First-principles data

HSE06 predicts that K2Nb3Br9 (C2/m, monoclinic) has a calculated smallest direct band-gap energy E_g,dir of 1.58 eV, a mass density of 4.03 g/cc and a ΔE vs. competing phases of -11 meV per atom. HSE06 predicts that MgPt3O6 (Cmmm, orthorhombic) has a calculated smallest direct band-gap energy E_g,dir of 1.37 eV and a calculated E_g (with SOC) of 1.23 eV. HSE06 predicts that wolframite-type ScTaO4 (P2/c) has a calculated smallest direct band-gap energy E_g,dir of 5.86 eV and a calculated E_g (with SOC) of 5.84 eV. HSE06 predicts that BaPtTeO6 (P312, trigonal) has a calculated smallest direct band-gap energy E_g,dir of 3.96 eV and a calculated E_g (with SOC) of 3.77 eV. r2SCANh predicts that SrPd3O6 (Cmmm, orthorhombic) has a calculated smallest direct band-gap energy E_g,dir of 0.83 eV, a mass density of 7.00 g/cc and a ΔE vs. competing phases of 9 meV per atom. HSE06 gives SrGa2Se4 (Cccm) a calculated smallest direct band-gap energy E_g,dir of 2.88 eV. r2SCAN gives CsYZnTe3 (Cmcm, orthorhombic) a calculated smallest direct band-gap energy E_g,dir of 1.81 eV. r2SCANh gives rutile stannic oxide (P42/mnm, tetragonal) a calculated smallest direct band-gap energy E_g,dir of 2.79 eV, a calculated E_g (with SOC) of 2.80 eV, a mass density of 6.98 g/cc and a ΔE vs. competing phases of -522 meV per atom. In the lab, SnO2 (P42/mnm) shows a band gap of 3.6 eV (300 K, optical), a band gap of 3.6 eV (rutile, single crystal) and a density of 6.95 g/cm³ (cassiterite, single crystal). r2SCAN predicts that Ag2MgGeS4 (Pc, monoclinic) has a calculated smallest direct band-gap energy E_g,dir of 1.86 eV. HSE06 predicts that SrYScTe4 (P2/m, monoclinic) has a calculated smallest direct band-gap energy E_g,dir of 1.08 eV. HSE06 predicts that YGaN2 (Pna21, orthorhombic) has a calculated smallest direct band-gap energy E_g,dir of 3.61 eV, a mass density of 5.43 g/cc and a ΔE vs. competing phases of 177 meV per atom. HSE06 gives CuCd2InS4 (I-42m, tetragonal) a calculated smallest direct band-gap energy E_g,dir of 1.51 eV, a mass density of 4.70 g/cc and a ΔE vs. competing phases of 10 meV per atom. HSE06 predicts that CuZn2AlS4 (I-42m, tetragonal) has a calculated smallest direct band-gap energy E_g,dir of 3.02 eV, a mass density of 3.76 g/cc and a ΔE vs. competing phases of 1 meV per atom. HSE06 gives MgCrF6 (R-3, rhombohedral) a calculated smallest direct band-gap energy E_g,dir of 3.29 eV. HSE06 predicts that rubidium calcium niobate (RbCa2Nb3O10) (P4/mmm, tetragonal) has a calculated smallest direct band-gap energy E_g,dir of 3.54 eV. HSE06 predicts that CsSbS2 (P21/c, monoclinic) has a calculated smallest direct band-gap energy E_g,dir of 2.79 eV and a calculated E_g (with SOC) of 2.60 eV. r2SCANh gives CaHgO2 (R-3m, rhombohedral) a calculated smallest direct band-gap energy E_g,dir of 4.09 eV, a calculated E_g (with SOC) of 3.59 eV, a mass density of 6.59 g/cc and a ΔE vs. competing phases of -111 meV per atom. HSEsol predicts that CuHgMn2O6 (P-1, triclinic) has a calculated smallest direct band-gap energy E_g,dir of 2.62 eV, a calculated E_g (with SOC) of 2.62 eV, a mass density of 7.52 g/cc and a ΔE vs. competing phases of 34 meV per atom. HSE06 predicts that SrGa2O4 (P63) has a calculated smallest direct band-gap energy E_g,dir of 4.69 eV. HSE06 predicts that scandium metaphosphate (ScP3O9) (Cc, monoclinic) has a calculated smallest direct band-gap energy E_g,dir of 7.39 eV. HSE06 gives AgCu2NbSe4 (P-42m, tetragonal) a calculated smallest direct band-gap energy E_g,dir of 2.70 eV. HSE06 predicts that K3LaTe2O9 (P63/mmc, hexagonal) has a calculated smallest direct band-gap energy E_g,dir of 4.75 eV. HSE06 gives Cu2ZnSiTeSe3 (Cm, monoclinic) a calculated smallest direct band-gap energy E_g,dir of 1.38 eV. HSE06 predicts that monoclinic samarium(III) oxide (remark: 4f levels left out) has a calculated smallest direct band-gap energy E_g,dir of 5.41 eV and a calculated E_g (with SOC) of 5.24 eV. Experiment gives Sm2O3 (B-form, C2/m) an optical gap of 5.04 eV (film, 298 K, UV absorption edge).